DFT results

formula	space group	system	theory	remark	highest-frequency Γ mode without LO–TO splitting [cm^-1]	lab value
Sn$_2$HfGeO$_8$	Cmm2, no. 35	-	DFT (PBEsol)	without LO-TO splitting	770	-
Sn$_2$Ir$_4$Cu$_3$	P$\bar{3}$m1, no. 164	-	DFT (PBEsol)	without LO-TO splitting	212	-
L12 Ni$_3$Mn	Pm$\bar{3}$m, no. 221	+1.6% biaxial strain in the (001) plane, other dimensions held	HSE12s	doubtful; without LO-TO splitting	277	-
Pb$_2$GeO$_4$	P1, no. 1	on the lattice of SnPb2O4	r²SCAN+rVV10	without LO-TO splitting	677	-
TiRuAl2	F-43m	at 4 GPa	PET-OMat-S (machine-learned potential)	without LO-TO splitting	374	-
ordered Cd$_{0.25}$Hg$_{0.25}$Zn$_{0.5}$Te	Cm, no. 8	-1% uniaxial strain along [100]	hybrid DFT (HSE06)	without LO-TO splitting	176	-
InPd	P63/mmc	-	HSE03	without LO-TO splitting	185	-
PtSi$_3$C$_3$Sn	Pm, no. 6	-	DFT (r2SCAN)	without LO-TO splitting	760	-
4H-SnS$_2$	-	+1% biaxial strain in the (0001) plane	r²SCAN+D3(BJ)	without LO-TO splitting	357	unstrained SnS2 (P-3m1): highest zone-centre phonon = 339 cm⁻¹ (single crystal, room-temperature far-infrared reflectivity)
OsTaLiGe	F$\bar{4}$3m, no. 216	-	PET-OMat-S+D3(BJ) (machine-learned potential)	without LO-TO splitting	431	-
Au$_3$SbSe$_4$	P$\bar{4}$3m, no. 215	-	DFT (r2SCAN)	without LO-TO splitting	147	-
Hf2C	P-3m1	-	DFT (PBEsol)	without LO-TO splitting	579	-
YLaRbKTe$_4$	P2/m, no. 10	-1.6% biaxial strain in the (001) plane	DFT (r2SCAN)	without LO-TO splitting	169	-
TiScP$_2$	R$\bar{3}$m, no. 166	at 20 GPa	DFT (r2SCAN)	without LO-TO splitting	449	-
Ag$_5$Ti	P4/mmm, no. 123	-	PET-OMat-S (machine-learned potential)	without LO-TO splitting	206	-
ordered Rb$_{0.25}$K$_{0.5}$Na$_{0.25}$Br	P2/m, no. 10	+3% biaxial strain in the (001) plane	r²SCAN+D3(BJ)-ATM	without LO-TO splitting	148	-
ordered ZnSe$_{0.8}$Te$_{0.2}$	I$\bar{4}$m2, no. 119	-	Stillinger-Weber (force field)	without LO-TO splitting	331	-
tetragonal Pb2CuAuO4 (lead copper gold oxide)	#123	-	DFT (PBEsol)	without LO-TO splitting	675	-
ordered MoSi$_{0.5}$Ge$_{1.5}$	C2, no. 5	-	MACE-MPA-0 (machine-learned potential)	without LO-TO splitting	285	-
VTi$_2$Si$_2$	P4/mbm, no. 127	-	hybrid DFT (HSE06)	without LO-TO splitting	505	-
TiRh2Al3	P4/mmm	-	hybrid DFT (HSE06)	without LO-TO splitting	399	-
CsYIn2Br6	R3	on the lattice of CsLaIn2Br6	DFT (PBEsol)	without LO-TO splitting	175	-
NiMoGe	Imma, no. 74	-	DFT (PBEsol)	without LO-TO splitting	409	-
ordered Mg$_{0.5}$Hg$_{0.5}$GeTe$_2$	P2/m, no. 10	on the lattice of MgSn2HgTe4	DFT (PBEsol)	without LO-TO splitting	175	-